First-principles data

compound  symmetry  case  functional  remark  result  experiment
O6SnSr2Ti  Pmm2, no. 25  pressurized to 5 GPa  rigid-ion Morse (force field)  doubtful  V/N 12 A^3/atom  -
Al3Co3TaTi  Pmm2, no. 25  pressurized to 1.5 GPa  EAM (force field)  doubtful: it relaxed to a cell whose proportions differ from the given one's by over 8%  V/N 14 A^3/atom  -
CdCl4Zn  C2/m, no. 12  +1.2% biaxial strain parallel to (100)  PBE+D3(BJ)  -  first-shell Cd bond distance (max.) 2.651 Å; lattice strain Δd/d0 of the (100) planes -0.990 %  -
GeIn2S2Te2  -  isolated sheet, using the GeBi2S2Te2 cell parameters  PW91  -  computed electronic band gap 0.0 eV  -
CoMoTi  Ima2, no. 46  +2.4% biaxial strain parallel to (100)  PW91  -  average DOS within approximately ±0.2 eV of the Fermi level 1.091 states/eV per atom  -
MgO8Zn7  P3m1, no. 156  -  PBEsol  -  unit cell dimension a 3.238 Å; cell parameter along the c axis 20.78 Å; density 5.368 g/cm^3; nearest-neighbor distance averaged over all atoms 1.969 Å  -
GeO8Si3  C2, no. 5  -0.5% biaxial strain parallel to (001)  PBE  -  V/N 15 A^3/atom  -
Pb2HfTiO6  R3m  -  GW (G0W0 from PBE)  -  computed electronic band gap 3.8 eV  -
AlCu2InO4  P-3m1, no. 164  -1.6% biaxial strain parallel to (0001)  PBE  doubtful  harmonic mean of the directional hole effective masses 3.425 mₑ  -
CdBr2 (cadmium dibromide)  -  isolated sheet  r2SCAN  -  ionization potential (IP) 7.6 eV  -
AlInN3Y  P3m1, no. 156  -1% biaxial strain parallel to (0001)  PBEsol  -  lattice strain Δd/d0 of the (0001) planes 0.516 %  -
As (arsenic)  -  isolated sheet, +2% in-plane uniaxial strain perpendicular to the shortest lattice vector  PBEsol  -  CBM depth below vacuum 3.9 eV  -
antiferrodistortive strontium titanium trioxide  -  -3% biaxial strain parallel to (001)  PBE  -  computed electronic band gap 2.1 eV  SrTiO3 (perovskite, I4/mcm): band gap 3.25 eV (single crystal, 8 K, time-gated photoluminescence)
Bi3SbTe6  R3m, no. 160  -1% biaxial strain parallel to (0001)  HSE03  -  computed smallest valence-to-conduction band gap at the same k-point 0.631 eV  -
C4Ta3W  C2/c, no. 15  uniaxially strained by +1.6% along [100], zero transverse strain  LDA  -  average DOS within approximately ±0.4 eV of the Fermi level 0.332 states/eV per atom; E_strained − E_unstrained 5.419 meV/atom; axial stress under uniaxial loading (tensile positive) 10.02 GPa  -
MoS8W3  Imm2, no. 44  -  PBE+D3(BJ)  doubtful  me* 0.54 mₑ  -
cubic perovskite barium zirconium oxide  -  -  HSE06  -  computed smallest valence-to-conduction band gap at the same k-point 4.919 eV  smallest direct gap 5.3 eV (cubic perovskite, Gamma-Gamma)
CoGa3  P42/mnm, no. 136  +2% [100] uniaxial strain  PBE  -  cell parameter along the c axis 6.439 Å; density 6.910 g/cm^3; nearest-neighbor distance averaged over all atoms 2.387 Å; min. Ga–1NN distance 2.381 Å; first-shell Ga bond distance (max.) 2.927 Å; mean ε_trans -0.522 %  unstrained CoGa3 (CoGa3 type, tP16, P42/mnm): a = 6.26, c = 6.48 Å
Ba2TiSnO6  P4/mmm  -3% biaxial strain in the (110) plane, other dimensions held  PBE  doubtful  harmonic mean of the directional hole effective masses 1.129 mₑ; E_strained − E_unstrained 31.85 meV/atom  -
HfNb3O8  C2/m, no. 12  -  r2SCAN  -  enthalpy of formation -3.0 eV per atom  -
HfO6Ti  -  isolated sheet  HSE06  -  computed electronic band gap 3.8 eV  -
alpha-quartz SiO2  P3121  -  PBE+D3(BJ)  -  incompressibility 44 GPa  bulk modulus 37.8 GPa (295 K, Voigt-Reuss-Hill average of measured elastic constants)
GaInO6Sc2  R3, no. 146  [0001]–[11-20] shear strain: +3%  PBEsol  doubtful  harmonic mean of the directional hole effective masses 1.922 mₑ  -
Al2As3Ga2Sb  Fmm2, no. 42  [001]–[010] shear strain: +5.4%  PBEsol  -  nearest-neighbor distance averaged over all atoms 2.473 Å; min. Al–1NN distance 2.455 Å; first-shell Al bond distance (max.) 2.625 Å  -